Calculated properties

1. Cs3HgCl5 (001) surface (No. 62), Cl termination above Cs: r2SCAN+rVV10 γ_surf 0.24 J/m^2
2. NbNiB (110) surface (No. 63), Nb termination above Ni: r2SCAN γ_surf 3.58 J/m^2
3. AgC2N3 (silver dicyanamide) (No. 152): r2SCAN+rVV10 volume 13.3 Å³/atom [observed: AgC2N3 (Pnma): volume = 14.53 Å³/atom (diffraction)]
4. Ba3Ta2O8 (01-15) surface (No. 166), O termination above 2 O, from the bulk band edges: HSE06 ionization energy 7.24 eV
5. Cs2O (caesium oxide) (No. 166): r2SCAN+rVV10 monolayer thickness excluding van der Waals radii 3.06 angstrom, lattice strain on going from bulk to free-standing monolayer -0.4 %, bulk interlayer spacing 6.47 angstrom, shortest distance between atoms in adjacent layers 4.19 angstrom
6. In2TeO6 (indium tellurate) (No. 150), Mg substituting for In, Wyckoff position 3f (0.71, 0, 0.5): HSE06 (remark: further charges may be stable) ε(0/-1) − Ev 0.93 eV, Ec − ε(0/-1) 2.16 eV
7. ordered Hf0.25Zr0.75N (01-18) surface (No. 166), HfZr3N4 termination above HfZr3N4: r2SCAN displacement of surface nitrogen atoms away from the middle of the slab 0.07 angstrom, displacement of surface zirconium atoms away from the middle of the slab -0.11 angstrom, displacement of surface hafnium atoms away from the middle of the slab -0.13 angstrom
8. 15R-SiC (R3m), C on Si's site, site 3a at 0 0 0.27, in the growth that favours it most: r2SCAN with HSE06 band edges energy of formation for net charge 0 with the electron chemical potential at the VBM 3.29 eV
9. beta-gallium(III) oxide, defect pair of S substituting for O and Sn substituting for Ga: PBE0 (remark: S_O–Sn_Ga(+5) may not be converged) ε(+5/+3) − Ev 1.16 eV
10. Ti6Rh7Al16 (100) surface (No. 225), 4 Al termination above Ti4Rh3: r2SCAN work function 3.89 eV
11. YbSn3 (100) surface (No. 221), YbSn termination above 2 Sn: r2SCAN work function 3.20 eV
12. Sr2GaAlSe5 (No. 36), vacancy on the Al sublattice, at the allowed chemical potentials that minimize its formation energy: r2SCAN+rVV10 with HSE06 band edges (remark: further charges may be stable) formation energy for EF in the middle of the band gap 1.13 eV